{"compound": "α-boron", "space_group": "#166", "system": "uniaxial [11-20] strain of +0.8%", "method": "MACE-MPA-0 (machine-learned potential)", "energy relative to the unstrained cell [meV/atom]": 0.360, "uniaxial stress, positive in tension [GPa]": 1.998}
{"compound": "Cd2Al", "space_group": "Immm", "method": "GGA-PBEsol", "energy of formation [eV/atom]": 0.10}
{"compound": "violarite (FeNi2S4)", "method": "optB86b-vdW", "volume [Å³/atom]": 14.5, "expt.": "volume 15.14 Å³/atom (diffraction)"}
{"compound": "C6H17PN2O5", "space_group": "#2", "method": "r2SCAN+D3(BJ)", "volume [Å³/atom]": 7.7}
{"compound": "CaGe4O9", "space_group": "#5", "system": "+0.5% (010) biaxial strain", "method": "evGW0@r2SCAN", "calculated smallest direct gap [eV]": 6.006}
{"compound": "HfCrAl6", "space_group": "#123", "method": "GGA-PBEsol", "energy of formation [eV/atom]": -0.26}
{"compound": "Co3Ni", "space_group": "I4/mmm", "system": "+2% uniaxial strain along [110]", "method": "r²SCAN", "net moment [μB/atom]": 1.54}
{"compound": "KBeP", "space_group": "#194", "method": "HSE", "calculated smallest direct gap [eV]": 2.017}
{"compound": "B2PSb", "space_group": "I-42d", "method": "PBEsol+D3(BJ)", "volume [Å³/atom]": 14.0}
{"compound": "Sn2Si2SbPAs2", "space_group": "#5", "method": "PET-OMAD-S (machine-learned potential)", "remark": "without LO-TO splitting", "top optical phonon [cm-1]": 455}
{"compound": "CdHg3STe3", "space_group": "Amm2", "system": "on the lattice of MgHg3STe3", "method": "HSEsol", "calculated band gap [eV]": 0.00}
{"compound": "In6Ga2N", "space_group": "#225", "method": "mTASK", "calculated band gap [eV]": 0.00}
{"compound": "Pt2CoSi", "space_group": "#69", "method": "PET-OMat-S (machine-learned potential)", "remark": "without LO-TO splitting", "top optical phonon [cm-1]": 359}
{"compound": "BaAg2InSe4", "space_group": "I-42m", "method": "GGA-PBEsol", "lowest optical phonon at the zone centre (negative if imaginary) [cm⁻¹]": 21.28}
{"compound": "C18H10Te4", "space_group": "P-1", "system": "at 1.5 GPa", "method": "HSE06+D3(BJ)", "volume [Å³/atom]": 11.5}
{"compound": "Au7Ag", "space_group": "#225", "method": "HSE", "volume [Å³/atom]": 17.6}
{"compound": "Fe2MnPd", "space_group": "#225", "method": "HSE", "net moment [μB/atom]": 2.65}
{"compound": "Al3B3N3SbP2", "space_group": "#157", "system": "ε_biax = +1.5% in the (0001) plane, all other strains zero", "method": "DD-r2SCANH", "calculated band gap [eV]": 1.37}
{"compound": "Ag8Ge", "space_group": "I4/mmm", "method": "r2SCAN+rVV10", "density of states within about 0.2 eV of the Fermi level [states/eV per atom]": 0.231}
{"compound": "PtNi2In4", "space_group": "#166", "method": "r²SCAN", "density of states within about 0.2 eV of the Fermi level [states/eV per atom]": 0.530}
{"compound": "Cr3MnSe8", "space_group": "#166", "system": "-3% (0001) biaxial strain", "method": "r2SCAN-L", "calculated band gap [eV]": 0.00}
{"compound": "MnMoF6", "space_group": "#194", "method": "PET-OMat-S (machine-learned potential)", "volume [Å³/atom]": 14.4}
{"compound": "La6Co2Pd", "space_group": "#162", "method": "GGA-PBEsol", "energy of formation [eV/atom]": -0.16}
{"compound": "LT-TiPtGe", "method": "rSCAN", "calculated band gap [eV]": 1.06}